Calculated properties

Ca1 Mn1 O2 [R-3m] by r2SCAN => ΔEf -2.52 eV/atom
Al1 Ge1 La2 O6 [C2/m] by r2SCAN => ΔEf -2.95 eV/atom
cubic perovskite BZO by HSE06 => ΔEf -3.42 eV/atom [experimental value: formation enthalpy -1779.5 kJ/mol (298 K)]
C2 Re2 Ta1 [P63/mmc] by r2SCAN => ΔEf -0.18 eV/atom
Ga16 In8 N23 P1 [Pm] by HSE06 => ΔEf -0.31 eV/atom
B2 rhodium aluminide [Pm-3m] by r2SCAN => ΔEf -1.17 eV/atom [experimental value: formation enthalpy -212.7 kJ/mol (powder, direct synthesis calorimetry)]
NaLi3MoO5 [P-1] by r2SCAN+U => ΔEf -2.16 eV/atom
TaNb3Pt4In3Ga [I222] by r2SCAN+rVV10 => ΔEf -0.56 eV/atom
N5 Sc2 Ti2 Zr1 [Immm], NSP calculation by r2SCAN => ΔEf -2.03 eV/atom
Ge3 Sn1 Te4 [R3m] by HSEsol => ΔEf -0.10 eV/atom
Rb3 Se17 Sn4 Y18 [C2/m] by r2SCAN => ΔEf -1.82 eV/atom
AgBeAlTe3 [P21] by r2SCAN+rVV10 => ΔEf -0.39 eV/atom
Ga2 Hf2 Mg1 Se8 [P-3m1] by r2SCAN+rVV10 => ΔEf -1.20 eV/atom
N2 Te1 Th2 [I4/mmm] by HSEsol => ΔEf -2.04 eV/atom
Ge1 Ni4 Te7 [P3m1] by r2SCAN => ΔEf -0.19 eV/atom
Na1 Pd1 Sn1 [Pnma] by r2SCAN => ΔEf -0.44 eV/atom